Q: What does PBEsol give for AgAuIn$_{4}$ (space group P-3m1) (superlattice with 4/4 periodicity)?
A: The volume is 22 Å3/atom.

Task: estimate the r2SCAN result for TaTiNb$_{4}$Mo$_{6}$ (space group Cmmm) (superlattice with 2/2 periodicity).
Answer: heat of formation -0.1 eV atom⁻¹

Task: estimate the r2SCAN result for NiZnGa (space group P4$_{2}$/mmc).
Answer: unit-cell edge length a 4.134 angstrom, unit cell dimension c 5.175 angstrom, ρ$_{calc}$ 7.279 g/cc, mean nearest-neighbor separation 2.438 angstrom and mean Zn–neighbor distance (10 nearest neighbors) 2.662 angstrom

Task: estimate the PET-OMat-S+D3(BJ) (machine-learned potential) result for AgCuGa$_{2}$Se$_{2}$Te$_{2}$ (space group C2).
Answer: volume 26 Å3/atom

Q: What does RPA@r2SCAN give for TlKCdO$_{2}$ (space group I4mm)?
A: The heat of formation is -0.9 eV atom⁻¹.

Q: What does r2SCAN give for VPdIr$_{2}$Pt$_{2}$ (space group C2/m) (superlattice with 1/1 periodicity)?
A: The mean Pt–neighbor distance (12 nearest neighbors) is 2.733 angstrom and the mean Ir–neighbor distance (12 nearest neighbors) is 2.734 angstrom.

Q: What does PBEsol give for HfSb2 (space group P4/nmm) (remark: doubtful)?
A: The C12 is 98.11 GPa.

Task: estimate the r2SCAN result for Lu$_{2}$SbAs (space group R-3m).
Answer: ρ$_{calc}$ 8.963 g/cc, mean nearest-neighbor separation 2.903 angstrom, unit-cell edge length a 4.135 angstrom, unit cell dimension c 20.52 angstrom and mean As–neighbor distance (6 nearest neighbors) 2.867 angstrom

Task: estimate the HSE06+D3 result for HfTiS$_{4}$ (space group P-3m1) (superlattice with 2/2 periodicity).
Answer: computed energy gap 1.1 eV

Q: What does r2SCAN give for Y$_{4}$O (space group C2/c)?
A: The volume is 29 Å3/atom.

Task: estimate the rev-vdW-DF2 result for a two-dimensional structure of NbS$_{2}$H (bilayer, parallel stacking, S over S).
Answer: adhesion energy between the two layers 0.223 J m⁻²

Task: estimate the PBEsol result for TaCoNiAl (space group R-3m) (2 + 2 superlattice).
Answer: heat of formation -0.5 eV atom⁻¹

Task: estimate the PBEsol result for Ba2SrMgSe4 (space group P2/m).
Answer: electron effective mass m* 0.40 m0

Task: estimate the HSE06+D3(BJ) result for a two-dimensional structure of Ta$_{2}$CSeTe (remark: doubtful: it includes the strain energy of another functional's geometry).
Answer: heat of formation -0.6 eV atom⁻¹

Measurements on BaPbO3 (C2/m) find a volume of 15.47 Å³/atom (diffraction).
Q: What does HISS give for cubic perovskite barium metaplumbate?
A: The volume is 15 Å3/atom.

Q: What does HSE06 give for LaAuO$_{2}$ (space group P6$_{3}$/mmc)?
A: The computed energy gap is 3.8 eV.

Task: estimate the PBEsol result for MgZnC (space group R-3m) (superlattice with 2/2 periodicity).
Answer: bulk modulus K 117 GPa

Q: What does HSE06 give for Cu$_{6}$TiIn (space group P2$_{1}$/m) (superlattice with 2/2 periodicity)?
A: The heat of formation is 0.0 eV atom⁻¹.

Task: estimate the PET-OMat-S (machine-learned potential) result for InAlPSb (space group P-4m2).
Answer: heat of formation -0.2 eV atom⁻¹

Q: What does PET-OMat-S (machine-learned potential) give for cesium tin iodide (space group R3m)?
A: The heat of formation is -1.1 eV atom⁻¹.

Q: What does HSE12 give for Y$_{2}$PtAl (space group Amm2)?
A: The computed energy gap is 0.0 eV.

Q: What does MACE-MPA-0 (machine-learned potential) give for Ti$_{4}$Co (space group I4/m)?
A: The VRH shear modulus G is 28.63 GPa, the VRH Young's modulus is 79.66 GPa, the C11 is 172.4 GPa, the C12 is 92.72 GPa, the C13 is 90.26 GPa and the C33 is 207.7 GPa.

Task: estimate the PBEsol result for Mo$_{6}$AlPt (space group P-4m2) (superlattice with 2/2 periodicity).
Answer: density of states N(E) averaged over approximately E$_{F}$ ± 0.4 eV 0.765 states/eV per atom

Q: What does PBEsol+DMFT give for ZrTaV$_{2}$GeSi (space group P4mm) (superlattice with 1/1 periodicity)?
A: The computed energy gap is 0.0 eV.

Q: What does PET-OMAD-S (machine-learned potential) give for ZrPdPtGe$_{2}$ (space group I-4m2)?
A: The VRH shear modulus G is 21.58 GPa, the VRH Young's modulus is 61.88 GPa, the C11 is 161.2 GPa, the C12 is 143.0 GPa, the C13 is 147.2 GPa and the C33 is 240.1 GPa.

Q: What does r2SCAN give for PdAuSn$_{8}$ (space group P2/c) (superlattice with 2/2 periodicity)?
A: The mean Au–neighbor distance (8 nearest neighbors) is 2.897 angstrom and the mean Pd–neighbor distance (8 nearest neighbors) is 2.812 angstrom.

Q: What does MACE-MPA-0 (machine-learned potential) give for TiNbC (space group P3m1) (superlattice with 1/1 periodicity)?
A: The Θ$_{D}$ (elastic) is 460.5 K.

Task: estimate the r2SCAN result for Ir$_{2}$Co$_{2}$SiGe (space group P4mm) (superlattice with 1/1 periodicity).
Answer: ρ$_{calc}$ 12.97 g/cc, mean nearest-neighbor separation 2.355 angstrom, unit-cell edge length a 3.603 angstrom, unit cell dimension c 5.948 angstrom, mean Si–neighbor distance (9 nearest neighbors) 2.447 angstrom and mean Ge–neighbor distance (9 nearest neighbors) 2.492 angstrom

Task: estimate the HSE06 result for GaBiAl$_{2}$O$_{6}$ (space group R3) (superlattice with 2/2 periodicity).
Answer: heat of formation -2.3 eV atom⁻¹

Task: estimate the PET-OMat-S (machine-learned potential) result for TaCuNiPd (space group P21/m) (1 + 1 superlattice).
Answer: VRH shear modulus G 64.74 GPa, VRH Young's modulus 174.7 GPa, highest zone-center phonon frequency of the computed cell 236.0 cm-1, Poisson's ratio (Voigt–Reuss–Hill average) 0.349, polycrystalline P-wave velocity 4.767 km/s and aggregate shear-wave velocity V$_{S}$ 2.294 km/s

Task: estimate the r2SCAN result for Ca2LiCdGa6 (space group P-4m2) (2 + 2 superlattice).
Answer: density of states N(E) averaged over approximately E$_{F}$ ± 0.4 eV 0.272 states/eV per atom

In the lab, HfIrSi (Pnma) shows a band gap of 0 eV (C37 (Co2Si type), a metal, no gap).
Q: What does HSE06 give for HfIrSi (space group Pnma)?
A: The computed energy gap is 0.0 eV.